Simulation summary

Crystal; Symmetry; System; Functional; Remark; E_form [eV per atom]; lab value
TiNbO₄; P4̄2₁m; -; r2SCAN meta-GGA; doubtful; -3.0; -
In2AlP2As; Imm2; -; GGA-PBEsol; -; -0.3; -
kesterite Cu₂ZnSnSe₄; I4̄; -; r2SCAN meta-GGA; -; -0.5; formation enthalpy = -392 kJ/mol (calorimetry of direct synthesis from the elements)
ScAlN₂; P3̄m1; -; GGA-PBE; -; -1.5; -
GdTlSeTe; R3m; -; MACE-MPA-0 (machine-learned potential); -; -1.2; -
IrCu; Pm-3m; -; BLYP; doubtful: it includes the strain energy of another functional's geometry; 0.3; -
B4N3As; P-6m2; -; r2SCAN+D3(BJ); -; 0.2; -
ScAl₂InO₆; R3; -; BLYP; doubtful: it includes the strain energy of another functional's geometry; -2.8; -
MgZn₂O₃; P3m1; ordering with P3m1 symmetry, 33% of pairs unlike; GGA-PBE; doubtful: it includes the strain energy of another functional's geometry; -1.8; -
Si₃Sb₄; P31c; -; PET-OMat-S (machine-learned potential); -; 0.3; -
WC-type VN; P-6m2; -; WC; doubtful: it includes the strain energy of another functional's geometry; -1.3; VN (B1, Fm-3m): formation enthalpy = -217.3 kJ/mol
Eu₂Ag₃Si₅; Ibam; -; PBE+U; -; -0.2; -
SrAl₂PbO₆; P4/mmm; -; GGA-PBE; -; -2.2; -
YGeSbTe₄; I4̄m2; -; r2SCAN meta-GGA; -; -0.5; -
InSbSeTe₂; Cm; -; rev-vdW-DF2; doubtful: it includes the strain energy of another functional's geometry; -0.2; -
CrSbCo2O6; Cmcm; -; PBE+U; -; -1.6; -
GeSnO₂; P4mm; -; r2SCAN+rVV10; -; -1.3; -
Ni₆Si₂Ge; P6̄; -; vdW-DF-cx; doubtful: it includes the strain energy of another functional's geometry; -0.5; -
Zn₃P₂; Pn3̄m; -; GGA-PBE; -; 0.0; Zn3P2 (P42/nmc): formation enthalpy = -159.1 kJ/mol (298 K)
MgBa₂Ca₂Pd₃O₈; P4/mmm; -; GGA-PBEsol; -; -1.8; -
AgLiCu₂Te₂; P3̄m1; -; GGA-PBEsol; -; -0.2; -
Cs₆Cl₅Br; Cmmm; -; PET-OMAD-S (machine-learned potential); -; -2.0; -
MgZnSn₂O₆; R3; -; GGA-PBE; -; -1.7; -
B3N2P; P-6m2; -; rev-vdW-DF2; -; -0.3; -
InAg7S4; C2/m; -; GGA-PBEsol; -; 0.0; -
Li₄AgCuP₂; R3m; -; PBE+D3(BJ); doubtful: it includes the strain energy of another functional's geometry; -0.5; -
Y2Ge2Te5; P-3m1; P-3m1 order with 43% unlike pairs; r2SCAN+rVV10; doubtful: it includes the strain energy of another functional's geometry; -0.9; -
Ag2ClBr; P4/nmm; -; PBE+D3; -; -0.6; -
BiSbS3; C2; -; GGA-PBEsol; -; -0.3; -
rutile HfO₂; -; -; TPSS; doubtful: it includes the strain energy of another functional's geometry; -3.6; HfO2 (phase not stated): formation enthalpy = -1113 kJ/mol (298 K)
Zr₂S₃Se; P3m1; -; DFT-LDA; doubtful: it includes the strain energy of another functional's geometry; -1.6; -
In₂PSb; P3m1; -; DFT-LDA; -; -0.1; -